Calculated properties

ZrGa2-type TiAl<sub>2</sub> by HSE12s -> density of states within about 0.4 eV of the Fermi energy 0.335 states/eV per atom
Mg2Cu3P (P63/mmc), Cd substituting for Mg, 1 in 12 by GGA-PBEsol -> density of states within about 0.4 eV of the Fermi energy 0.237 states/eV per atom
L12 Fe<sub>3</sub>Pt (Pm-3m, no. 221), Ni<sub>Pt</sub> center, 1 in 8 by GGA-PBEsol -> density of states within about 0.4 eV of the Fermi energy 1.250 states/eV per atom, spin polarization near the Fermi level -26.21 %, cell spin magnetic moment 64.97 μ_B, maximum local spin moment 2.626 μ_B
SrCaHfBiO6 (Cm) by SevenNet-0 (machine-learned potential) -> formation energy from the elements -2.59 eV atom⁻¹
Pb<sub>4</sub>At<sub>7</sub>I (Cm, no. 8) by r2SCAN+rVV10 -> D<sub>calc</sub> 7.575 g cm⁻³, average nearest-neighbour interatomic distance 3.295 Å, unit-cell parameter a 30.08 Å, length of lattice vector b 4.601 Å, lattice parameter c 7.969 Å, cell angle beta (conventional cell) 105.4 deg
tantalum iridium silicide TaIrSi (Pnma, no. 62), neutral V<sub>Ir</sub> center, 24-atom cell by GGA-PBEsol -> density of states within about 0.4 eV of the Fermi energy 0.405 states/eV per atom
cesium mercury thallium chloride CsHgTlCl<sub>6</sub> (P312, no. 149) by r2SCAN+rVV10 -> electron effective mass m* 0.98 mₑ
Ag-Cu-Sn compound AgCu<sub>2</sub>Sn<sub>4</sub>, (10-11)-oriented film, about 7 Å thick (on the ordered crystal's own axes), with Al for the outermost Sn by GGA-PBEsol -> density of states within about 0.2 eV of the Fermi energy 0.345 states/eV per atom
Cs-Na-Li-Bi compound CsNa<sub>2</sub>Li<sub>3</sub>Bi<sub>2</sub> (P3m1, no. 156) by r2SCAN meta-GGA -> electron effective mass m* 0.09 mₑ
strontium calcium oxide Sr<sub>2</sub>CaO<sub>3</sub> (Fddd, no. 70), Na<sub>Ca</sub> center, 1 in 4 by GGA-PBEsol (remark: doubtful: the moment doesn't fit the electron count, so bands are partly filled on this k-mesh) -> calculated largest gap near E<sub>F</sub> 3.517 eV, calculated HOMO-LUMO energy gap ΔE<sub>HL</sub> 0.000 eV
Sr2FeTaO6 (P21/c), (010) surface, 11.2 Å film by r2SCAN meta-GGA (remark: not the ground state) -> maximum local spin moment 3.996 μ_B
sodium lithium beryllium phosphide NaLiBe<sub>2</sub>P<sub>2</sub> (P-3m1, no. 164) by GGA-PBEsol -> elastic stiffness constant C<sub>13</sub> 15.43 GPa, elastic stiffness constant C<sub>33</sub> 53.16 GPa, elastic stiffness constant C<sub>44</sub> 24.65 GPa, isotropic Poisson ratio (VRH) 0.191, longitudinal wave speed c<sub>L</sub> in a polycrystal 7.473 km/s, transverse wave speed c<sub>T</sub> in a polycrystalline solid 4.616 km/s
titanium silicide Ti<sub>2</sub>Si (P31m, no. 157) by GGA-PBEsol -> density of states within about 0.4 eV of the Fermi energy 0.720 states/eV per atom
calcium manganese phosphide Ca<sub>5</sub>MnP<sub>4</sub> (Cm, no. 8) by GGA-PBEsol (remark: not the ground state) -> Debye temperature (elastic) 385.9 K
lanthanum scandium rhodium germanide La<sub>2</sub>ScRh<sub>4</sub>Ge<sub>3</sub> (C222, no. 21), As<sub>Ge</sub> center (5-fold site), 1 in 9 by GGA-PBEsol -> density of states within about 0.4 eV of the Fermi energy 0.614 states/eV per atom
c-Zr<sub>3</sub>N<sub>4</sub> (I-43d, no. 220), Mn<sub>Zr</sub> center, 1 in 12 by r2SCAN meta-GGA (remark: doubtful: the moment doesn't fit the electron count, so bands are partly filled on this k-mesh) -> cell spin magnetic moment 3.879 μ_B, maximum local spin moment 3.500 μ_B
Pd-In compound Pd<sub>2</sub>In<sub>3</sub> (P-3m1, no. 164), Sn<sub>Pd</sub> center, 1 in 12 by HISS (remark: doubtful) -> density of states within about 0.4 eV of the Fermi energy 0.191 states/eV per atom
scandium telluride Sc<sub>2</sub>Te<sub>3</sub> (R-3, no. 148) by GGA-PBEsol (remark: doubtful: the gap is so narrow that the bands may be inverted) -> electron effective mass m* 0.91 mₑ
In<sub>2</sub>PAs (Pmn2<sub>1</sub>, no. 31), (010) face, 17.0 Å film by GGA-PBEsol -> calculated electronic band gap 0.64 eV
Au-Ag-Zn compound Au<sub>3</sub>Ag<sub>7</sub>Zn (P3, no. 143), neutral V<sub>Ag</sub> center (next to 7 Ag, 2 Au and 2 Zn), 33-atom cell, from the pure elements by DFT-LDA (remark: doubtful: it includes the strain energy of another functional's geometry) -> E<sub>form</sub> 1.43 eV
Ba-Mg-Ag-In compound BaMgAg<sub>2</sub>In (I-4m2, no. 119) by PET-MAD-S 1.6 (machine-learned potential) -> formation energy from the elements -0.32 eV atom⁻¹
AgGaBr<sub>2</sub>I<sub>2</sub> (P1, no. 1), neutral V<sub>Ag</sub> center, 30-atom cell by r2SCAN meta-GGA -> average outward displacement of the defect's nearest neighbors -0.099 Å, largest displacement magnitude among host-lattice atoms 0.332 Å
Ba5Cr5O14 (P-3m1) by r2SCAN meta-GGA (remark: not the ground state) -> maximum local spin moment 2.387 μ_B; vs experiment: ordered moment 0.9 μB (5-layer polytype, for Cr, 5 K, neutron powder diffraction)
potassium titanium sulfide KTiS<sub>2</sub> (R3m, no. 160), neutral V<sub>K</sub> center, 28-atom cell by vdW-DF3-opt1 -> density of states within about 0.4 eV of the Fermi energy 0.674 states/eV per atom